First-principles data

GeMo2O7 (space group Pnma, No. 62) by r²SCAN+rVV10 -> ρ 5.84 g/cc, energy above the convex hull of competing phases 58 meV atom⁻¹, E_coh 5.61 eV atom⁻¹, N(E_F) 0.28 per eV per atom
Cu5InO4 (space group P-3m1, No. 164) by r2SCAN -> ΔE_f -0.60 eV atom⁻¹
TiMnGe2 (space group Pbam, No. 55) by r2SCAN -> maximum magnetic moment on an individual atom 2.67 μB, saturation magnetic polarisation J_s 0.00 T, Fermi-level spin polarization magnitude 0.00 %, energy by which FM order is favored over the best competing order -30 meV per magnetic atom
AgAl3O5 (space group P-62m, No. 189) by r2SCAN -> ΔE_f -2.73 eV atom⁻¹
Au2AgGa (space group Pmc21) by r2SCAN -> atomic volume 17.7 Å3/atom
Cs2Ga6Ge3Te14 (space group P-3m1), (0001) surface by r²SCAN+rVV10 -> E_surf 0.29 J/m²
Ta2O3 (space group R-3, No. 148) by r²SCAN+rVV10 -> average voltage vs. Li down to 0.05 V 0.79 V, lithium storage capacity with a lower cutoff voltage of 0.05 V 392 mAh/g, ΔV/V (Li half-cell, discharged to 0.05 V) 60 %
W2MoN5 (space group P3, No. 143) by r2SCAN -> ρ 8.42 g/cc, E_coh 6.13 eV atom⁻¹, N(E_F) 0.02 per eV per atom
CuAl3Te5 (space group P1, No. 1), (1 1 -1) surface plane by r2SCAN -> E_surf 0.41 J/m²
LaMg3N3 (space group Pc) by r2SCAN -> calculated electronic band gap 1.22 eV
CrMn2Co3B3 (space group Pmma, No. 51), (2 1 1) surface plane by r2SCAN -> E_surf 2.95 J/m²
YSbSe4 (space group Pnma) by r²SCAN+rVV10 -> ΔE_f -1.03 eV atom⁻¹
CsFeO2 (space group P21) by r2SCAN -> maximum magnetic moment on an individual atom 3.56 μB, saturation magnetic polarisation J_s 0.00 T, energy by which FM order is favored over the best competing order -435 meV per magnetic atom [experiment: CsFeO2 (Pbca): ordered moment = 3.9 μB (for Fe, neutron powder diffraction)]
LiAsSe2 (space group Cc, No. 9) by r2SCAN -> magnetization M 0.00 μ_B/atom
zirconium diantimonide (space group Pnma, No. 62) by r²SCAN+rVV10 -> ΔE_f -0.66 eV atom⁻¹
CuBe2GaTe4 (space group I-4, No. 82) by r2SCAN -> bulk modulus B_0 57 GPa
Au2Bi (space group Fd-3m, No. 227) by r2SCAN -> ΔE_f 0.02 eV atom⁻¹
Ti2SeS2 (space group P21) by r²SCAN+rVV10 (remark: the magnetic order is undecided) -> magnetization M 0.00 μ_B/atom
Sr3BiO5 (space group P-1, No. 2) by r2SCAN -> ΔE_f -2.41 eV atom⁻¹
LiPN2 (space group I-42d, No. 122) by r²SCAN+rVV10 -> calculated electronic band gap 4.28 eV
Co2IrB (space group Cmcm) by r2SCAN -> bulk modulus B_0 267 GPa
Fe3TaSe5 (space group P21) by r²SCAN+rVV10 -> ρ 6.07 g/cc, energy above the convex hull of competing phases 52 meV atom⁻¹, E_coh 4.58 eV atom⁻¹
NbMnB (space group P-62m, No. 189) by PBEsol+DMFT at 600 K with a fixed double counting, paramagnetic -> paramagnetic DMFT band gap 0.0 eV, DMFT quasiparticle mass enhancement m*/m_b 1.30, linear specific-heat coefficient γ (DMFT, per f.u.) 4.1 mJ/(mol K²), largest unscreened (instantaneous) local moment along one axis within DMFT 1.89 μB, largest screened local moment along one axis from paramagnetic DMFT 0.25 μB
V3Fe2C2 (space group I4/mmm, No. 139) by r2SCAN -> shear modulus of elasticity 139 GPa, Young's modulus 342 GPa